Calculations on Al4PAs2Sb (P3m1) with PBEsol yield a volume of 23.7 Å³ per atom.
With LDA, we obtain for a nanosheet of molybdenum diselenide a work function of 4.82 eV.
With HSE06@PBE, we obtain for B6N5P (Cm) (+2% equibiaxial strain in (010), other strain components zero) a computed smallest direct gap of 2.952 eV.
Calculations on TaMo3S5Se3 (P3m1) (+2% biaxial strain in the (0001) plane) with LDA (remark: doubtful) yield a largest spin moment on one atom of 0.009 μB.
Experimentally, SiO2 (P63/mmc) has a volume of 15.23 Å³/atom (diffraction). Calculations on β-tridymite silica (P63/mmc) with rigid-ion Morse (force field) yield a volume of 17.0 Å³ per atom.
With PBEsol, we obtain for ordered Hf0.75Zr0.25O2 (P1) (applied [010]–[001] shear of +0.75%) an energy relative to the unstrained cell of 0.199 meV/atom and a shear stress of 0.755 GPa.
With HSE06@PBE, we obtain for GaAlAsSb (Pmm2) ((001) in-plane biaxial strain of -1%) a computed smallest direct gap of 0.825 eV.
As measured, PbTiO3 (P4mm) has a volume of 12.63 Å³/atom (diffraction). With revTPSS, we obtain for cubic lead titanate (Pm-3m) a volume of 12.2 Å³ per atom.
Calculations on VZr2TaSi4 (Pmm2) with PBEsol yield a density of states within about 0.2 eV of the Fermi level of 0.662 states/eV per atom.
Calculations on Cd3HgSTe3 (Pm) with RPBE yield a volume of 34.4 Å³ per atom.
Calculations on Ba3HfTi2O9 (Pmm2) with vdW-DF yield a computed smallest direct gap of 2.591 eV.
Experiment gives unstrained BAs (F-43m) a volume of 13.63 Å³/atom (diffraction). Calculations on wurtzite boron arsenide (P63mc) ((0001) in-plane biaxial strain of +2.4%) with r2SCAN yield a volume of 14.3 Å³ per atom.